{"formula": "orthorhombic tantalum disilicide", "sg": "Cmcm, orthorhombic", "xc": "LDA+SOC", "electronic DOS in a window of about ±0.2 eV centered on the Fermi energy [states/eV per atom]": 0.414}
{"formula": "Al4Sb3As", "sg": "R-3m", "case": "at 3 GPa", "xc": "AM05", "electronic DOS in a window of about ±0.2 eV centered on the Fermi energy [states/eV per atom]": 0.390}
{"formula": "greenockite (cadmium monosulfide)", "case": "under uniaxial strain of -0.75% in the [1-100] direction", "xc": "LDA", "calculated direct band gap [eV]": 1.218, "lab value": "unstrained CdS (P63mc): band gap = 2.58 eV (at 1.3 K)"}
{"formula": "TiTaCN", "sg": "P31m", "xc": "PET-OMat-S (machine-learned potential)", "lowest q = 0 optical phonon frequency ν_opt (minus sign if imaginary) [1/cm]": 123.1}